First-principles data

compound	symmetry	system	method	remark	result	measured
Bi2S	P2/m, monoclinic	-	r²SCAN+rVV10	-	ΔE_f -0.20 eV per atom	-
ScSbO4	P21/c, monoclinic	-	HSE06	-	computed smallest direct band-gap energy E_g,dir 4.14 eV; computed band gap with SOC 4.15 eV	-
Ti3Os2SnO	Fd-3m	(100) surface	r²SCAN	-	vacuum work function 3.45 eV	-
RaPd5	P6/mmm, hexagonal	-	r²SCAN	-	shear modulus G 37 GPa; modulus of elasticity in tension 100 GPa	-
TiMnGe	Pnma, orthorhombic	oxygen interstitial defect	r²SCAN	-	interstitial oxygen binding energy 2.25 eV; partial atomic volume of a single added O atom 9.5 Å3; change in total magnetic moment of the cell on adding one O atom 0.14 Bohr magnetons	-
CaCu4O5	Pmmn	-	r²SCAN+U+rVV10	-	shear modulus G 44 GPa; modulus of elasticity in tension 114 GPa	-
KTcO3	Cmmm, orthorhombic	-	r²SCAN	the magnetic order is undecided	net magnetic moment μ 0.00 Bohr magnetons per atom	-
In2Si2O7	C2/m	-	r²SCAN	-	mass density 5.01 g/cc; energy above the lowest-energy combination of other phases -22 meV atom⁻¹; cohesive energy of the solid 5.58 eV per atom	density = 5.112 g/cm³
zinc-blende GeSi	F-43m, cubic	-	HSE06	-	computed band gap E_g 1.08 eV	Si0.5Ge0.5 (alloy, amorphous): optical gap = 1.43 eV (film, hydrogenated a-Si,Ge:H, about 50 at.% Ge, magnetron sputtered, Tauc plot)
FeAsO4 (ferric arsenate)	P3121, trigonal	-	r²SCAN+U	-	net magnetic moment μ 0.00 Bohr magnetons per atom	-
Cs2ZnHfS4	Fddd, orthorhombic	-	r²SCAN	-	ΔE_f -1.53 eV per atom	-
GaVO3	P63/mmc, hexagonal	-	r²SCAN+U	-	ΔE_f -2.29 eV per atom	-
CaPtBi (100) surface	F-43m, cubic	-	r²SCAN+rVV10	-	vacuum work function 4.05 eV	-
LaBiO4	P21/c, monoclinic	-	r²SCAN	-	shear modulus G 55 GPa; modulus of elasticity in tension 143 GPa	-
MgCuGa2	P4/mmm, tetragonal	-	r²SCAN	-	V/N 15.7 Å³ per atom	-
BaSrZrO4	P-421m, tetragonal	-	HSE06	-	computed band gap E_g 4.80 eV	-
K2BeSiS4	C2/c, monoclinic	-	r²SCAN	-	average surface energy of the equilibrium crystal shape 0.29 J/m^2; relative area of the most exposed facet family in the Wulff construction 19 %; Wulff shape flatness 1.44; Wulff shape elongation 1.09; ECS sphericity 0.90; formation energy of a 5 nm nanoparticle -1.204 eV per atom	-
BaLaYSnOS	P4/mmm, tetragonal	-	r²SCAN+rVV10	-	net magnetic moment μ 0.00 Bohr magnetons per atom	-
Y3Si2	R-3	-	r²SCAN	-	shear modulus G 42 GPa; modulus of elasticity in tension 104 GPa	-
In9B28N37	P3, trigonal	-	HSE06	-	computed band gap E_g 0.66 eV	-
Tl2ZnCl4 (thallium tetrachlorozincate)	Pnma, orthorhombic	-	derived from HSE06, and from the study of self-trapping (r²SCAN+rVV10, with the carrier's self-interaction removed)	-	computed band gap minus the self-trapped hole level depth 2.84 eV	-
Ta3W4C3	I4/mmm, tetragonal	-	r²SCAN	-	V/N 13.1 Å³ per atom	-
KCuGe	P213, cubic	-	r²SCAN	-	mass density 4.00 g/cc; cohesive energy of the solid 2.88 eV per atom; density of states at the Fermi level 0.163 per eV per atom	-
Al3Te2S	Cm, monoclinic	-	HSEsol	-	computed band gap E_g 1.95 eV	-
AuP5O13	Cc, monoclinic	-	r²SCAN+rVV10	-	net magnetic moment μ 0.00 Bohr magnetons per atom	-
Sc17RuMo2SbO36	P1, triclinic	-	r²SCAN	-	V/N 11.2 Å³ per atom	-
calcium magnesium metasilicate diopside	-	-	r²SCAN	-	V/N 10.9 Å³ per atom	volume = 10.93 Å³/atom (10 K, diffraction)
CsAlMo2O8	P-3m1	-	G₀W₀@r²SCAN	-	computed QP gap at the G0W0 level 6.83 eV	-
CsSc12Si2Te12	P21/m	-	r²SCAN+rVV10	-	ΔE_f -1.31 eV per atom	-
Pd5CuAu3In	C2/m, monoclinic	-	r²SCAN	-	mass density 13.65 g/cc; energy above the lowest-energy combination of other phases 44 meV atom⁻¹; cohesive energy of the solid 3.94 eV per atom; density of states at the Fermi level 0.38 per eV per atom	-
CaYAlO4 (CALYO)	I4mm, tetragonal	(100) face	r²SCAN	about 0.7 eV more on a face of like energy	ionisation energy I at the semilocal level 5.04 eV; depth of the conduction band minimum below the vacuum level in semilocal DFT 0.95 eV	-
Cs2PdTe2	Pmmn	(110) surface	r²SCAN+rVV10	-	surface energy σ 0.29 J/m^2	-